Computed values

Crystal & Symmetry & Case & observed & Theory & Result \\
\hline
copper zinc titanium sulfide Cu₂ZnTiS₄ & No. 111 & - & - & HSE06 & theoretical lowest direct bandgap 2.87 eV; theoretical density 3.53 g/cm3 \\
cesium copper iron fluoride CsCuFeF₆ & No. 4 & - & - & r2SCAN+rVV10 & atomic volume 15.1 Å^3/atom \\
TbCu4Au & F-43m & - & - & PBE & theoretical density 11.09 g/cm3; formation energy ΔE_cp relative to the most competing phases -30 meV/atom; total DOS at the Fermi energy 0.54 per eV per atom \\
cesium copper sulfide CsCu₃S₂ & No. 12 & - & - & HSE06 & theoretical E_g 1.75 eV \\
RaOs2O6 & Fd-3m & - & - & HSE06 & electronic band gap at the HSE06 level 1.69 eV \\
potassium cadmium phosphide KCd₄P₃ & No. 166 & - & - & r2SCAN+rVV10 & shear modulus G 26 GPa; Young's modulus (Y) 66 GPa \\
ZnS₂O₇ & No. 4 & - & - & PBE & ΔH_f -1.28 eV per atom \\
intermetallic Y₃Ni₂ & No. 65 & spin-restricted & - & r2SCAN & ΔH_f -0.27 eV per atom \\
lithium gold fluoride LiAuF₄ & No. 140 & - & LiAuF4 (C2/c): volume = 12.22 Å³/atom (diffraction) & r2SCAN & atomic volume 12.3 Å^3/atom \\
intermetallic MgPtGa₂ & No. 63 & - & - & r2SCAN & incompressibility 105 GPa \\
Sr2FeOsO6 & P4/mmm & - & - & r2SCAN+U & theoretical lowest direct bandgap 0.55 eV \\
Na3Si5B3O16 & P21 & - & - & DD-r2SCANH & DD-r²SCANH E_g(min. direct) − E_g(fundamental) 0.00 eV \\
lutetium osmium boride LuOsB₄ & No. 55 & - & - & r2SCAN & theoretical density 11.44 g/cm3; formation energy ΔE_cp relative to the most competing phases 4 meV/atom; cohesion energy 6.84 eV per atom; total DOS at the Fermi energy 0.14 per eV per atom \\
LiBF4 & I41/a & - & - & r2SCAN+rVV10, harmonic & min ω_opt(Γ) (r2SCAN, < 0 if imaginary) 81 cm⁻¹; highest q = 0 phonon frequency from the analytic part of the r2SCAN dynamical matrix 1133 cm⁻¹; minimum r2SCAN phonon frequency at cell-doubling zone-boundary points (negative if imaginary) 38 cm⁻¹; largest-magnitude imaginary frequency in the r2SCAN phonon spectrum (shown as negative, 0 if none) 0 cm⁻¹; upper limit of the r2SCAN phonon spectrum 1180 cm⁻¹; centre of gravity of the r²SCAN vibrational density of states 455 cm⁻¹ \\
CuNiO2 & C2/m & - & CuNiO2 (phase not stated): band gap = 2.4 eV (sol-gel film on p-Si) & HSE06 & theoretical E_g 2.94 eV \\
rubidium bismuth oxide RbBiO₂ & No. 15 & - & - & r2SCAN & ΔH_f -1.47 eV per atom \\